formula, symmetry, theory, result, lab value
Ti2Ga, P6_3/mmc, DFT (PBE), unit-cell edge length a 4.530 angstrom; lattice constant c 5.470 angstrom, a = 4.514 Å (B8_2 (Ni2In type))
livingstonite HgSb4S8, -, r2SCAN0, unit-cell edge length a 21.992 angstrom; unit cell dimension b 4.232 angstrom; lattice constant c 30.240 angstrom; beta 103.37 degrees, -
L12 ZrRh3, Pm-3m, AM05, unit-cell edge length a 3.899 angstrom, a = 3.92 Å (diffraction)
AlTi4N3, P63/mmc, RPBE, unit-cell edge length a 3.012 angstrom; lattice constant c 23.630 angstrom, "a = 2.988, c = 23.372 Å (Rietveld refinement of neutron and X-ray powder diffraction)"
dicopper antimonide, P4/nmm, HSE06+D3, unit-cell edge length a 3.897 angstrom; lattice constant c 6.053 angstrom, "a = 4, c = 6.092 Å (tetragonal)"
LuNiSi3, Cmmm, rVV10, unit-cell edge length a 3.927 angstrom; unit cell dimension b 20.940 angstrom; lattice constant c 3.921 angstrom, -
uranium trialuminide, Pm-3m, B3LYP, unit-cell edge length a 4.349 angstrom, a = 4.287 Å (cubic)
AlB2-type vanadium diboride, P6/mmm, r2SCAN meta-GGA, unit-cell edge length a 2.985 angstrom; lattice constant c 3.014 angstrom, a = 2.998 Å
zincblende aluminum phosphide, F-43m, r2SCAN0, unit-cell edge length a 5.463 angstrom, a = 5.451 Å (cubic)
Ba4Cu3Ge20, Pm-3n, vdW-DF-cx, unit-cell edge length a 10.637 angstrom, a = 10.676 Å (diffraction)
V5Ge3, I4/mcm, BLYP, unit-cell edge length a 9.699 angstrom; lattice constant c 4.923 angstrom, "a = 9.55, c = 4.83 Å (W5Si3 type)"
olivine-type cadmium orthogermanate, -, LAK, unit-cell edge length a 11.317 angstrom; unit cell dimension b 6.680 angstrom; lattice constant c 5.269 angstrom, "a = 11.12, b = 6.57, c = 5.19 Å (diffraction, on the paper's own axes)"
sodium lutetium sulfide, R-3m, vdW-DF-cx, unit-cell edge length a 3.864 angstrom; lattice constant c 19.848 angstrom, "a = 3.891, c = 19.85 Å (300 K, diffraction)"
cubic Laves phase CaAl2, -, HSE06 hybrid DFT, unit-cell edge length a 8.017 angstrom, a = 8.02 Å (C15 Laves)
HfPtSn, F-43m, DFT-LDA, unit-cell edge length a 6.262 angstrom, a = 6.31 Å (diffraction)
β-GaS, P63/mmc, DFT-LDA, unit-cell edge length a 3.536 angstrom; lattice constant c 15.238 angstrom, a = 3.586 Å (GaS type)